Mg$_{3}$ZnGe$_{2}$O$_{8}$ (P-3m1); PET-OMat-S+D3(BJ) (machine-learned potential); B$_{0}$: 117 GPa
Sc$_{2}$GeS (P6$_{3}$/mmc); LDA; mean density of states in a window of roughly ±0.2 eV centred on E$_{F}$: 0.470 states/eV per atom
HfZr$_{4}$TiSn$_{2}$ (C2/m); GGA-PBEsol; polycrystalline longitudinal elastic wave velocity v$_{l}$: 4.348 km/s; polycrystalline transverse sound velocity: 2.016 km/s; θ$_{D}$ from the mean sound velocity: 246.0 K
BeSe (P4$_{2}$/mnm), uniaxial strain ∥ [001]: +1%; SCAN; atomic volume: 18.0 Å³/atom
Ta$_{4}$HfNb$_{3}$C$_{4}$ (P1); GGA-PBEsol; calculated bandgap: 0.00 eV
TiTaCuC (R3m); HSE (remark: doubtful: it includes the strain energy of another functional's geometry); formation energy: -0.42 eV atom⁻¹
RbKH$_{2}$Cl$_{4}$ (I422); LDA (remark: doubtful: it includes the strain energy of another functional's geometry); formation energy: -1.47 eV atom⁻¹
half-Heusler NbIrGe; TM; m$_{h}$* (harmonic average over directions): 0.671 m₀
WTiSi2 (P21/m); PET-OMat-S (machine-learned potential); Hill shear modulus: 89.48 GPa; VRH Young's modulus: 231.2 GPa; Poisson's ratio ν$_{H}$ in the Hill approximation: 0.292; polycrystalline longitudinal elastic wave velocity v$_{l}$: 6.079 km/s; polycrystalline transverse sound velocity: 3.297 km/s; θ$_{D}$ from the mean sound velocity: 448.9 K
GeSe$_{2}$ (I4/mcm), in the unit cell of PbSe$_{2}$; HSE; mean density of states in a window of roughly ±0.2 eV centred on E$_{F}$: 0.041 states/eV per atom
2H-WS$_{2}$ (P6$_{3}$/mmc), +1% (0001) biaxial strain; PET-OMAD-S+D3(BJ) (machine-learned potential); isotropic average of the lattice thermal conductivity tensor at 300 K: 109.4 W/m·K; phonon thermal conductivity κ$_{ph}$ in the plane normal to c at 300 K: 160.8 W/m·K; c-axis lattice thermal conductivity at 300 K: 6.440 W/m·K; mean κ$_{lat}$ of the monoisotopic crystal at T = 300 K: 138.5 W/m·K [observed: unstrained WS2 (P63/mmc): thermal conductivity = 53 W/(m K) (bilayer), thermal conductivity = 124 W/(m K) (in the basal plane, 295 K), thermal conductivity = 1.7 W/(m K) (along c, 295 K)]
PtPdIn (C2/m); optPBE-vdW; formation energy: -0.43 eV atom⁻¹
AgCuSc$_{2}$Se$_{4}$ (I-42m), uniaxial strain ∥ [001]: +0.75%; GGA-PBEsol; atomic volume: 25.0 Å³/atom
cubic RbMgCl$_{3}$, +1% (110) biaxial strain; HSE (remark: without LO-TO splitting); highest-frequency Γ mode without LO–TO splitting: 246 cm^-1
Ti$_{2}$MoRu$_{9}$ (P-3m1); SCAN; mean density of states in a window of roughly ±0.4 eV centred on E$_{F}$: 1.110 states/eV per atom
Zr$_{6}$NiInGa (P-6); PET-OMat-S (machine-learned potential); atomic volume: 20.8 Å³/atom
W$_{3}$Cu$_{2}$Al$_{3}$ (P3m1); r²SCAN; theoretical density: 10.15 g/cc; nearest-neighbor distance averaged over all atoms: 2.525 Å; unit-cell parameter a: 4.298 Å; c: 7.767 Å; d$_{avg}$ (W site to first-shell neighbours): 2.831 Å
Pt$_{3}$Cu$_{2}$Ga (P2/m); BEEF-vdW; mean density of states in a window of roughly ±0.4 eV centred on E$_{F}$: 0.395 states/eV per atom
Al$_{2}$SbBi (I-42d); PET-OMAD-S (machine-learned potential); formation energy: 0.00 eV atom⁻¹
Ta$_{3}$NbCo$_{4}$Ge$_{4}$ (P-43m), uniaxial [110] strain of +1%, laterally clamped; HSE12 (remark: without LO-TO splitting); highest-frequency Γ mode without LO–TO splitting: 325 cm^-1
Na$_{2}$CuAsS$_{4}$ (I-42m), in the unit cell of Na$_{2}$CuSbS$_{4}$; HSEsol; calculated bandgap: 1.95 eV
Na$_{2}$ZnSiSe$_{2}$S$_{2}$ (C2); DSH; calculated direct gap E$_{g}$,dir: 4.551 eV
NbPtGa (F-43m), -1% uniaxial strain along [001]; MS-PBEl; strain energy E$_{s}$: 0.674 meV/atom; axial stress under uniaxial loading (tensile positive): -1.224 GPa
NiMoO$_{3}$ (R-3), +1% (0001) biaxial strain; PET-OMat-S (machine-learned potential) (remark: doubtful: it relaxed to a cell whose proportions differ from the given one's by over 8%); atomic volume: 11.3 Å³/atom